cubic O3 U1 [Pm3̄m, cubic] | r2SCANh | V/N: 17.5 Å3/atom [experiment: volume = 17.82 Å³/atom (diffraction)]
rhombohedral Ca1 Co1 O2 [R3̄m, rhombohedral], (101̄4) face | DFT (r2SCAN) | ionisation energy: 3.24 eV
tetragonal Cu1 Li1 Ni4 Pb2 Sc2 Sn3 Zr3 [I4̄m2, tetragonal] | r2SCAN+rVV10 | V/N: 18.5 Å3/atom
CsTaWN4 [P63], (11-20) surface | r2SCAN+rVV10 | ionisation energy: 4.76 eV
trigonal Ca1 Ir2 O6 [P3̄1m, trigonal] | DFT (r2SCAN) | calculated Eg: 0.47 eV
ScTiSb [P4/nmm] | r2SCAN+rVV10 | V/N: 20.8 Å3/atom
orthorhombic Ba2 Ho1 In1 Te5 [Cmc2₁, orthorhombic] | r2SCAN+rVV10 | ΔHf: -1.56 eV atom⁻¹
MgPtO2(OH)2 [C2/c] | DFT (r2SCAN) | shear modulus: 41 GPa | Young's modulus E: 108 GPa
monoclinic As2 Ca6 Se3 [C2/m, monoclinic] | DFT (r2SCAN) | ΔHf: -1.81 eV atom⁻¹
orthorhombic LiInSe₂, (010) face | r2SCAN+rVV10 | ionisation energy: 6.22 eV
orthorhombic Fe1 N1 O4 [Pna2₁, orthorhombic], (100) face | r2SCAN+U+rVV10 | E_surf: 0.26 J/m²
hexagonal Ca1 O3 S1 [P6₃, hexagonal] | hybrid DFT (HSE06) | calculated smallest direct gap: 4.12 eV
trirutile NiTa₂O₆ | r2SCAN+U, with HSE06's ε∞ | εs: 29.6 [experiment: static permittivity = 25 (ceramic, at microwave frequencies)]
monoclinic S1 Se1 W1 [C2/m, monoclinic], (001) face | r2SCAN+rVV10 | semilocal EA: 4.13 eV | semi-local DFT ionization potential (IP): 5.23 eV
rock salt CaS [Fm3̄m, cubic] | r2SCAN+rVV10 | magnetization M: 0.00 μ_B/atom
monoclinic Nb5 O15 Sr4 [C2/m, monoclinic] | DFT (r2SCAN) | V/N: 13.4 Å3/atom